First-principles data

Ge3 Hf3 N8 (R3, #146) was studied in r2SCAN+rVV10, where its volume per atom equals 13 Å³/atom.
Br2 Cl4 K2 Os1 (Imm2, #44) (pressurized to 2 GPa) was studied in DFT (PBEsol), where its volume per atom equals 24 Å³/atom.
Nb2ZrMoO8 (Pmm2) was studied in DFT (PBEsol), where its volume per atom equals 10 Å³/atom.
Ba3 Mn5 O15 Sr2 (P$\bar{3}$m1, #164) was studied in PBE+U, where its volume per atom equals 13 Å³/atom.
Within CHGNet 0.3.0+D3(BJ) (machine-learned potential), Al2 In2 N5 Y1 (Cm, #8) (uniaxial strain ∥ [010]: +2%) is found to have a volume per atom of 14 Å³/atom.
Within DFT (PBE), Al3 As1 P1 Sb1 (P3m1, #156) is found to have a volume per atom of 25 Å³/atom.
ordered Ta$_{0.5}$Nb$_{0.5}$Al$_{3}$ (C2/m, #12) (C2/m configuration, 50% heteroatomic pairs) was studied in MACE-MPA-0 (machine-learned potential), where its volume per atom equals 15 Å³/atom.
In experiments on ZnS (P63mc), the volume is 19.81 Å³/atom (diffraction). hexagonal ZnS was studied in DFT (PBEsol), where its volume per atom equals 19 Å³/atom.
In the lab, Ta (P-421m) shows a volume of 18.34 Å³/atom (diffraction). Within PET-OMAD-S (machine-learned potential), hcp Ta (P6$_{3}$/mmc, #194) is found to have a volume per atom of 18 Å³/atom.
Within revPBE+D3(BJ)-ATM, ScInN2 (P3m1) (-1% biaxial strain in the (0001) plane) is found to have a volume per atom of 15 Å³/atom.
In the lab, Cu2 O2 Pb1 (C2/c) shows a volume of 15.08 Å³/atom (diffraction). Within MACE-MPA-0 (machine-learned potential), Cu2 O2 Pb1 (C2/c, #15) is found to have a volume per atom of 16 Å³/atom.
Hf1 S2 Se2 V1 (P3m1, #156) was studied in rev-vdW-DF2, where its volume per atom equals 21 Å³/atom.
Within DFT (PBEsol), O5 Ru1 W1 (Amm2, #38) ((100) in-plane biaxial strain of +0.75%) is found to have a volume per atom of 13 Å³/atom.
Within TPSS, cubic AlP ((110) in-plane biaxial strain of -1.2%) is found to have a volume per atom of 20 Å³/atom.
ordered Ge$_{0.25}$Si$_{0.75}$O$_{2}$ (C2/m, #12) (pressurized to 2 GPa) was studied in DFT (PBEsol), where its volume per atom equals 8 Å³/atom.
Nb1 Te4 W1 (P$\bar{6}$m2, #187) ((0001) in-plane biaxial strain of -2%) was studied in rev-vdW-DF2, where its volume per atom equals 25 Å³/atom.